Task: estimate the DFT (r2SCAN) result for BaMnPoO<sub>6</sub> (P312, trigonal).
Answer: nearest-neighbour bond length d(Mn–O) 1.91 Å, nearest-neighbour bond length d(Po–O) 2.05 Å and nearest-neighbour bond length d(Ba–O) 2.70 Å

Q: What does r2SCAN+rVV10 shifted to the HSE06 gap give for Cs3La2BiSe6 (C2/m)?
A: The refractive index n for 589 nm light polarised normal to (001) is 2.50, the RI at 589 nm (along b) is 2.68 and the RI at 589 nm (along a) is 2.69.

Q: What does r2SCAN+rVV10 give for CaCl<sub>2</sub>F<sub>2</sub> (C2/m, monoclinic)?
A: The atomic volume is 19.1 Å³ per atom.

Q: What does r2SCAN+rVV10 give for ZB indium arsenide?
A: The modulus of elasticity in shear is 28.6 GPa, the E is 74.0 GPa, the Poisson ratio is 0.29, the ρ is 5.60 g/cc, the incompressibility K is 60.0 GPa and the universal anisotropy index A^U is 0.70.
As measured, InAs (F-43m) has a shear modulus of 28 GPa, a Young's modulus of 74 GPa, a Poisson's ratio of 0.282 (isotropic average of measured elastic constants), a density of 5.67 g/cm³ (zincblende, 300 K) and a bulk modulus of 61 GPa.

Task: estimate the DFT (r2SCAN) result for Zr<sub>3</sub>FeN (Cmcm, orthorhombic).
Answer: ΔH<sub>f</sub> -0.84 eV atom⁻¹

Q: What does DFT (r2SCAN) give for Pt<sub>3</sub>Ga<sub>4</sub> (C2/m, monoclinic)?
A: The Pt 5d PDOS per atom integrated over occupied states is 9.0, the Pt 5d-band center vs. E<sub>F</sub> (occupied states) is -3.67 eV, the Ga 4s PDOS per atom integrated over occupied states is 1.2, the Ga 4s-band center vs. E<sub>F</sub> (occupied states) is -6.31 eV, the Ga 4p PDOS per atom integrated over occupied states is 1.9 and the Ga 4p-band center vs. E<sub>F</sub> (occupied states) is -3.74 eV.

Task: estimate the DFT (r2SCAN) result for NaYb2F7 (Cmm2).
Answer: unsigned on-site spin magnetic moment (Yb, w/ SOC) 0.89 μ_B

Task: estimate the r2SCAN+rVV10 result for C6H5NO5S (P-1).
Answer: principal EFG component V<sub>zz</sub> at the N site 2.19 ×10²¹ V/m², asymmetry parameter of the electric field gradient at N 0.04, N NQCC (absolute value) 1.08 MHz, position of the highest-frequency peak in the nitrogen NQR spectrum 0.822 MHz, principal EFG component V<sub>zz</sub> at the S site 3.04 ×10²¹ V/m² and asymmetry parameter of the electric field gradient at S 0.34

Task: estimate the r2SCAN shifted to the HSE06 gap result for SrZr<sub>3</sub>O<sub>4</sub>F<sub>6</sub> (Fm-3m, cubic).
Answer: refractive index in the long-wavelength limit 1.83, optical dielectric constant 3.35, n(589 nm) 1.85, V<sub>d</sub> 56, direct absorption onset at α = 1 μm⁻¹ 6.89 eV and computed blueshift of the absorption onset from the bandgap 0.49 eV

Q: What does DFT (r2SCAN) give for Ti<sub>6</sub>MnIn<sub>2</sub> (P-62m, hexagonal)?
A: The ΔH<sub>f</sub> is -0.15 eV atom⁻¹.

Task: estimate the DFT (r2SCAN) result for Tc2O3F2 (P-1).
Answer: highest spin moment in any atom-centred sphere 1.30 μ_B

Task: estimate the DFT (r2SCAN) result for Mg<sub>4</sub>IrIn (C2/c, monoclinic).
Answer: atomic volume 21.3 Å³ per atom